Ru2W2CN [I-4m2] was studied in r²SCAN, where its density of electronic states g(E) within roughly 0.2 eV on either side of the Fermi level equals 0.851 states/eV per atom, its orientationally averaged unscreened plasma frequency equals 4.588 eV, its ab-plane unscreened plasma frequency equals 4.914 eV, its c-axis Drude plasma frequency equals 3.854 eV, its ρ0λ averaged over transport directions equals 8.238 10⁻¹⁶ Ω m² and its (ρλ)_ab equals 7.240 10⁻¹⁶ Ω m².

LiHfCu4 [F-43m] was studied in HSE06, where its computed bandgap energy equals 0.00 eV.

Within HSE06, K4SiGeSb4 [I222] is found to have a computed direct band gap of 1.033 eV.

Within LDA, PoGa2Te4 [I4/m] is found to have a B0 of 25 GPa.

Ag5Y [P4/mmm] was studied in HSE06, where its computed bandgap energy equals 0.00 eV.

ScWV4 [F-43m] was studied in optB88-vdW, where its minimum optical phonon frequency ω_min at the Γ point (imaginary modes negative) equals 127.4 cm^-1.

MoTaN [P4/nmm] (fixed ZrTaN cell) was studied in HSE06, where its computed bandgap energy equals 0.00 eV.

NaYAs2O7 [C2] (+1% [100] uniaxial strain) was studied in PBEsol, where its average ε∞ equals 3.122 and its static refractive index n(0) averaged over directions equals 1.767.

Within rVV10, HfZrSe2Te2 [P-3m1] (remark: without LO-TO splitting) is found to have a highest phonon wavenumber at q = 0 (without LO–TO splitting) of 215 cm^-1.

Within PET-OMAD-S (machine-learned potential), Sc2InAl2N5 [I4mm] is found to have a V/N of 10.5 A^3/atom.

Ba2SnBi [P4/mmm] was studied in r²SCAN, where its a equals 5.557 Å, its unit-cell edge length c equals 4.908 Å, its ρ equals 6.601 g/cm^3, its nearest-neighbor distance averaged over all atoms equals 3.707 Å and its average bond length from Ba to its 12 closest atoms equals 3.781 Å.

Within PBEsol, V5Pd [Cmmm] (-2.25% uniaxial strain along [001]) is found to have a computed bandgap energy of 0.00 eV.

ordered Mg0.25Zn0.75Te [P-4m2] was studied in MS-B86bl, where its enthalpy of formation equals -0.55 eV per atom.

CoAl4As4Se [R3m] was studied in HSE06, where its V/N equals 22.9 A^3/atom.

Sc5InN6 [Pmmm] was studied in TPSSh, where its computed direct band gap equals 1.132 eV.

Within HSE06, Sc2In2AlN5 [C2/m] is found to have a computed bandgap energy of 2.69 eV.

Within r²SCAN, Al2WO6 [P-31m] is found to have a minimum optical phonon frequency ω_min at the Γ point (imaginary modes negative) of 263.3 cm^-1 and a c-axis lattice thermal conductivity at 300 K of 26.00 W/(m K).

CdHg3S2Te2 [R3m] was studied in PBEsol, where its Hill shear modulus equals 13.89 GPa, its Young's modulus (Voigt–Reuss–Hill average) equals 37.98 GPa, its c11 equals 69.97 GPa, its c12 equals 37.01 GPa, its c13 equals 33.53 GPa and its c33 equals 79.80 GPa.

Within r²SCAN, TlGaCl6 [R-3] is found to have a hole effective mass (harmonic mean over directions) of 1.969 mₑ and a max. Γ phonon freq. (computed cell) of 297.9 cm^-1.

LuHfZr2 [Cmmm] was studied in optB86b-vdW, where its V/N equals 23.3 A^3/atom.

Within PBEsol+D3(BJ), SrSnHgO2I2 [Cm] (remark: doubtful) is found to have a conduction-band effective mass of 0.88 mₑ.

Within SG4, Mg4IrNiIn2 [P-6m2] is found to have a V/N of 18.7 A^3/atom.

Within PBEsol, SrMgO2 [P4/nmm] is found to have a conduction-band effective mass of 0.55 mₑ.

full-Heusler MnFe2Si (-1.5% [001] uniaxial strain) was studied in PBEsol, where its net spin moment equals 0.75 μB per atom. Experimentally, unstrained MnFe2Si (Fm-3m) has a saturation moment per atom of 0.525 μB (magnetization).

Within r2SCAN+D3(BJ)+SOC, RbCsY2Se4 [P-6m2] is found to have a hole effective mass (harmonic mean over directions) of 0.619 mₑ.

NbMo5 [Cmmm] (fixed VMo5 cell) was studied in r2SCAN+SOC, where its density of electronic states g(E) within roughly 0.2 eV on either side of the Fermi level equals 0.477 states/eV per atom.

Rb2SrCd2S4 [C2/m] was studied in r²SCAN, where its static k value equals 9.7.

Within HSE06+D3, Y2O2BrI [P4mm] ([110], [001] shear strain component = +4.5%) is found to have a nearest-neighbor distance averaged over all atoms of 2.556 Å, a shortest center-to-vertex distance in the O coordination polyhedron of 2.221 Å and a maximum distance from O to its first-shell neighbors of 2.224 Å.

Pt8NiPd [P4/m] (+1.6% biaxial strain in the (001) plane, other dimensions held) was studied in HSEsol, where its computed bandgap energy equals 0.00 eV.

Be2Si2PSb3 [C2] was studied in r²SCAN, where its conduction-band effective mass equals 0.38 mₑ.

YAg4In [F-43m] was studied in SevenNet-l3i5 (machine-learned potential), where its V/N equals 20.9 A^3/atom.

Within HISS, Sn3S2I2 [C2/m] (remark: doubtful) is found to have a conduction-band effective mass of 0.33 mₑ.